First-principles data

Zr2NTe in Pmm2, no. 25, -1.5% equibiaxial strain in (100); PET-OMAD-S (machine-learned potential); volume: 17.6 Å³ per atom
WC-type WN, -0.8% [1-100] uniaxial strain; PBE; theoretical band gap: 0.00 eV
SnBaO2 in Cmc21, no. 36; HSE06@PBE; theoretical smallest direct gap: 2.020 eV
CoScTe in P-43m, no. 215; PBEsol; density: 6.703 g/cm³; mean distance to the nearest neighbour: 2.630 Å; lattice constant a: 6.122 Å
ZrHfO4 in P-4m2, no. 115, external pressure of 12 GPa; MS2 (remark: without LO-TO splitting); highest zone-center phonon: 705 cm⁻¹
AlB7P8 in P-6m2, no. 187, external pressure of 2 GPa; PBE+D3(BJ); change in volume: -5.286 %
SnSiO4 in Cmmm, no. 65, in the unit cell of TiSiO4; PBEsol; static dielectric constant: 10.6
HfSi in Cmmm; PBE (remark: doubtful); density of states within about 0.2 eV of the Fermi level: 0.474 states/eV per atom
Nb2Ti3N5 in R-3m, no. 166; LDA; density of states within about 0.2 eV of the Fermi level: 0.411 states/eV per atom
Mn2YLiF8 in I422, no. 97; PBE+U; largest spin moment on one atom: 4.700 μB
hcp Pt in P63/mmc; LDA; volume: 14.8 Å³ per atom; vs observed: Pt (Fm-3m): volume 15.09 Å³/atom (diffraction)
Hg2Zn2SeTe3 in Pmm2, no. 25; Stillinger-Weber (force field); shear modulus (Hill average): 17.92 GPa; Young's modulus (Hill average): 48.04 GPa
AsPN2Cl4 in Cm, no. 8, ε = +4.5% along [010], all other strain components zero; HSE06@PBE; theoretical band gap: 4.34 eV
PdCo in R-3m, no. 166, external pressure of 6 GPa; PBEsol; magnetic moment: 1.07 μB per atom; vs observed: PdCo (phase not stated) at ambient pressure: saturation moment per atom 1.16 μB
BiScLa2O6 in P4/mmm, no. 123, external pressure of 3 GPa; PBEsol; volume: 14.6 Å³ per atom
NbKO3 in P4mm, no. 99; PBEsol; lattice constant a: 3.970 Å; lattice constant c: 4.061 Å; density: 4.670 g/cm³; mean distance to the nearest neighbour: 2.097 Å; shortest distance from Nb to another atom: 1.864 Å; vs observed: a = 3.996, c = 4.063 Å (diffraction); NbKO3 (orthorhombic, Amm2): density 4.621 g/cm³ (single crystal)
CdNi3Ge4S8 in Pm, no. 6; r²SCAN (remark: doubtful); density of states within about 0.4 eV of the Fermi level: 0.391 states/eV per atom; spin polarisation near the Fermi level: -24.68 %; largest spin moment on one atom: 1.002 μB
WZnSr2S6 in Fm-3m, no. 225; PET-OMat-S (machine-learned potential); formation energy: -0.92 eV per atom
NbOCl3 in P42/mnm, no. 136, -1.2% equibiaxial strain in (001); r²SCAN+D3(BJ); energy relative to the unstrained cell: 1.085 meV/atom; mean in-plane stress, positive in tension: -0.444 GPa
InAgAu3 in P3m1, no. 156, +1% equibiaxial strain in (0001); PBE+D3; density of states within about 0.2 eV of the Fermi level: 0.327 states/eV per atom; energy relative to the unstrained cell: 1.524 meV/atom; mean in-plane stress, positive in tension: 1.248 GPa
IrTi5Hf2Si8 in Pm, no. 6, +2.4% equibiaxial strain in (010); r²SCAN+SOC; density of states within about 0.4 eV of the Fermi level: 0.466 states/eV per atom
VMoS4 in P-6m2, no. 187; SevenNet-0 (machine-learned potential) (remark: doubtful: it includes the strain energy of another functional's geometry); formation energy: -0.86 eV per atom
Co2Rh in P-3m1, no. 164, -1% equibiaxial strain in (0001); PBEsol; theoretical band gap: 0.00 eV
Mg2ZnO3 in Immm; PBE; lowest optical phonon at the zone centre (negative if imaginary): 145.4 cm⁻¹; mean electronic relative permittivity: 3.812